First-principles data

compound	symmetry	system	theory	remark	result	experimental value
monoclinic In3Al3PAs5	Cm	-	PET-MAD-S 1.6 (machine-learned potential)	without LO-TO splitting	top zone-centre optical mode 385 cm⁻¹	-
hexagonal BN	-	[1-100], [11-20] shear strain component = +3.38%	rev-vdW-DF2	without LO-TO splitting	top zone-centre optical mode 1366 cm⁻¹	unstrained BN (hexagonal, AA' stacking, P63/mmc): highest zone-centre phonon 1366 cm⁻¹ (Raman spectroscopy)
AuSb2GaTe5	P-3m1	+4.5% shear strain between [0001] and [1-100]	r2SCAN meta-GGA	-	density of states within about 0.4 eV of the Fermi energy 0.435 states/eV per atom	-
rhombohedral ordered AlAs0.75Sb0.25	R3m	(0001) in-plane biaxial strain of +1%	DFT (PBE)	-	a-axis lattice constant 4.182 angstrom; length of lattice vector c 40.44 angstrom; crystallographic density D_x 3.695 g/cc; average nearest-neighbor distance 2.509 angstrom; minimum first-shell coordination distance d_min of Sb 2.622 angstrom; first-shell Sb bond distance (max.) 2.684 angstrom	-
rhombohedral LaSb5O12	R-3m	-	DFT (PBEsol)	-	calculated E_gap 3.17 eV	-
K2AuF4	C2/m	-	optB88-vdW	-	density of states within about 0.2 eV of the Fermi energy 0.520 states/eV per atom	-
rhombohedral Hf2CSi	R-3m	2 GPa	optB88-vdW	-	density of states within about 0.2 eV of the Fermi energy 0.352 states/eV per atom	-
chalcopyrite CdGeAs2	I-42d	-	optB88-vdW	-	wavenumber of the lowest-lying optical phonon at the Brillouin zone centre (negative if imaginary) 35.18 cm⁻¹	-